Computed values

C3 Nb2 Ta4 (space group P3m1) was studied in PET-OMAD-S (machine-learned potential), where its ΔH_f equals -0.62 eV per atom.

Within PET-OMat-S (machine-learned potential), Zr2Al (space group I4/mcm) (on the lattice of Zr2Si) (remark: without LO-TO splitting) is found to have a highest Γ-point phonon frequency of 388 cm^-1.

Ag1 Se1 Tl1 (space group P4/nmm) (keeping the KAgSe lattice) was studied in r²SCANh, where its calculated E_g^dir equals 1.503 eV.

Within PBEsol, Sc3In2YN6 (space group Amm2) is found to have a compression modulus of 188 GPa.

Within r2SCAN, Cd4 S5 Te2 Zn3 (space group R3m) (-1% (0001) biaxial strain) is found to have a softest optical mode frequency at q = 0 (negative if unstable) of 16.88 cm^-1.

Ca2 Co1 La4 Ni3 (space group Cm) (-2% (001) biaxial strain) was studied in r2SCAN, where its calculated electronic band gap equals 0.00 eV.

H₄NF-III (under +3% shear between [110] and [001]) was studied in HSE06, where its softest optical mode frequency at q = 0 (negative if unstable) equals 200.0 cm^-1.

Experiment gives LaNbO4 (monoclinic fergusonite, C2/c) a band gap of 4.35 eV (powder, UV-vis diffuse reflectance). LaNbO₄ (lanthanum niobate) (space group I4₁/a) was studied in optB86b-vdW, where its calculated E_g^dir equals 4.225 eV.

Ag2 Fe1 In1 O4 (space group C2/m) was studied in PBEsol, where its ⟨d_NN⟩ (Fe site, 6-fold coordination) equals 2.050 Å.

Cs1 K2 O4 P1 (space group I4̄2m) (pressurized to 5 GPa) was studied in r²SCAN+D3(BJ)-ATM+SOC, where its volume per atom equals 16.8 Å3/atom.

Within HSE06, Rh1 Ru1 Sn1 Zn1 (space group F4̄3m) is found to have a softest optical mode frequency at q = 0 (negative if unstable) of 187.2 cm^-1.

Within r2SCAN, B1 Ga3 N2 P2 (space group P4̄m2) is found to have a ΔH_f of -0.40 eV per atom.

Within r2SCAN, Ag1 Ca2 (space group I4/mcm) is found to have a volume per atom of 31.0 Å3/atom.

Ag1 Hf1 Ni1 (space group I4mm) was studied in PBEsol (remark: without LO-TO splitting), where its highest Γ-point phonon frequency equals 192 cm^-1.

Within PBEsol, Au2 K3 Rb1 Sb2 (space group Pm) is found to have a volume per atom of 33.7 Å3/atom.

Within r2SCAN, Ga1 In5 S8 (space group I4̄) (+2% strain along the [110] axis, no transverse cell relaxation) is found to have an electronic density of states near the Fermi level (within about 0.4 eV) of 0.257 states/eV per atom, an E(ε) − E(0) of 2.557 meV atom⁻¹ and a uniaxial stress (+ tensile, − compressive) of 1.650 GPa.